Calculated properties

WC predicts that Pd₃Zn (Pm-3m) ((001) biaxial strain, ε = -1.5%) has an atomic volume of 14.2 A^3/atom.

DFT-LDA gives LaMnAs (P4/nmm) (remark: doubtful: it includes the strain energy of another functional's geometry) an enthalpy of formation of -0.61 eV/atom.

In the lab, unstrained Pt (Fm-3m) shows a band gap of 0 eV (a metal, no gap). GGA-PBEsol predicts that face-centered cubic Pt (uniaxial strain ∥ [001]: +3%, transverse dimensions constant) has a computed band gap of 0.00 eV.

DFT-LDA gives antifluorite K₂S (under uniaxial strain of +2% in the [111] direction) a computed band gap of 2.13 eV.

HISS gives L12 Pt₃Ni (Pm-3m) (remark: doubtful) a lowest zone-center optical phonon frequency (negative if imaginary) of 120.8 cm^-1.

DFT-LDA gives Pt₂AgZn (Pmmm) a lowest zone-center optical phonon frequency (negative if imaginary) of 79.58 cm^-1.

HSE gives LaYSe₄ (C2/m) an atomic volume of 28.4 A^3/atom.

r²SCAN gives MgBe2As2 (P-3m1) a lowest zone-center optical phonon frequency (negative if imaginary) of 104.5 cm^-1, a direction-averaged lattice contribution to the thermal conductivity at room temperature of 12.22 W/(m·K), a κ_ph(300 K) perpendicular to the c axis of 13.96 W/(m·K), a κ_ph ∥ c at room temperature of 8.737 W/(m·K) and an isotropic average of the lattice thermal conductivity tensor at room temperature in the absence of isotopic disorder of 12.36 W/(m·K).

r2SCAN+D3(BJ) predicts that Po3TeSe8 (C2) has an atomic volume of 29.2 A^3/atom.

r2SCAN+D4 gives CdI2-type SiS₂ (P-3m1) a ΔE relative to I-42d of 102.0 meV/atom.

r²SCAN gives MgSiO₃ (C2/m) a m_e* of 0.44 m_e.

PET-OMat-S (machine-learned potential) predicts that Ti₃MoSi₂ (P-3m1) has an atomic volume of 14.9 A^3/atom.